Calculated properties

PBE predicts that a neutral Li vacancy in ferroelectric LiNbO3 in R3c (40-atom cell) has a total spin moment per cell of 1 μ_B and a highest spin magnetic moment among all atomic sites of 0.095 μ_B.
LDA predicts that a sheet of GeGaSbTe4 in R3m (2 layers) (remark: doubtful) has an average DOS within approximately ±0.2 eV of the Fermi level of 0.670 states/eV per atom.
B3LYP predicts that an ultrathin sheet of MnZnCl$_{4}$ in C2/m (2-layer stack) has an ionisation energy of 7.91 eV.
B3LYP gives a cadmium dopant on a sodium site (site 1 of 2) in sodium octafluoroprotactinate(V) in I4/mmm (on 1 of 6 sublattice sites) (remark: doubtful: the k-mesh, or the interpolation on it, may be too coarse) a calculated HOMO-LUMO gap of 0.394 eV.
PBE gives a L21 NbRu$_{2}$Al(110) slab (slab thickness = 4.4 Å) an avg. NN distance r$_{NN}$ of 2.533 Å, a geometric slab thickness excluding atomic radii of 2.305 Å and a min. internuclear distance of 2.494 Å.
PBE predicts that an AuAg$_{3}$(11-20) slab in R-3m (slab thickness = 5.9 Å) has a specific surface energy of 0.90 J/m2.
r2SCAN gives Sb substituting for Te (next to 3 Au and 1 In) in AuInTe2 in R3m (1 in 14) (remark: doubtful) an average DOS within approximately ±0.4 eV of the Fermi level of 0.164 states/eV per atom.
r2SCAN gives a neutral O vacancy (site 8 of 8) in ZrTi3O8 in Pm (24-atom cell) a mean outward NN displacement Δr around the defect of 0.012 Å and a greatest distance moved by any host atom of 0.208 Å.
HSE06 gives an ultrathin sheet of SnSSe (in-plane strain ε$_{xx}$ = ε$_{yy}$ = +2.4%) (remark: doubtful) an EA of 4.97 eV.
rev-vdW-DF2 gives Cr$_{2}$ReMoO$_{12}$ in Pm an average distance from Mo to its 4 nearest neighbors of 1.868 Å and an average distance from Re to its 4 nearest neighbors of 1.847 Å.
LDA gives Ru$_{2}$IrCo in I4/mmm an average DOS within approximately ±0.2 eV of the Fermi level of 1.253 states/eV per atom and an average band velocity magnitude at E$_{F}$ of 4.156 10⁵ m/s.
BLYP predicts that HfN in P63/mmc has an average DOS within approximately ±0.2 eV of the Fermi level of 0.255 states/eV per atom.
RPBE predicts that a fcc lanthanum(111) slab (slab thickness = 11.8 Å) has a calculated electronic band gap of 0.00 eV. Measurements on bulk La (fcc, Fm-3m) find a band gap of 0 eV (a metal, no gap).
HSE06 predicts that tetragonal calcium titanium oxide has a calculated electronic band gap of 3.76 eV. In experiments on CaTiO3 (Pnma), the band gap is 3.51 eV (powder, 295 K, UV-vis).
HSEsol gives N substituting for O (next to 1 Cd and 3 Mg) in MgCdZnO3 in P1 (1 in 12) (remark: doubtful) a calculated widest DOS gap near the Fermi level E$_{F}$ of 1.551 eV.
rev-vdW-DF2 predicts that Cd$_{5}$HgS$_{6}$ in Pm has a volume per atom of 26.1 Å³/atom.
PBEsol predicts that a SnGeSb$_{2}$(110) slab in I-42d (slab thickness = 11.5 Å) (remark: doubtful) has an average DOS within approximately ±0.2 eV of the Fermi level of 0.460 states/eV per atom.
PW91 gives the (010) surface of Sc2Se3 in Pnma (3.8 Å film) an EA of 4.06 eV.
LDA gives Ga$_{3}$AlN$_{2}$As$_{2}$ in Cmm2 a volume per atom of 15.8 Å³/atom.
PBE gives Zr2CN in C2/m (remark: doubtful: it includes the strain energy of another functional's geometry) a ΔE$_{f}$ of -1.23 eV per atom.
HSE06@PBE predicts that an ultrathin sheet of orthorhombic thallium(I) iodide (4-layer stack) has an EA of 2.81 eV. Experiment gives TlI (Cmcm) an electron affinity of 3 eV (p-type).
LDA gives Al3GaTe2Se2 in P3m1 a CBM effective mass of 0.45 m0.
PBE+D3(BJ) predicts that an ultrathin sheet of 1T-tin(IV) selenide in P-3m1 (2-layer stack) has an ionisation energy of 5.93 eV.
PBE gives Ta2CuAl in Pmmm an average DOS within approximately ±0.4 eV of the Fermi level of 0.541 states/eV per atom.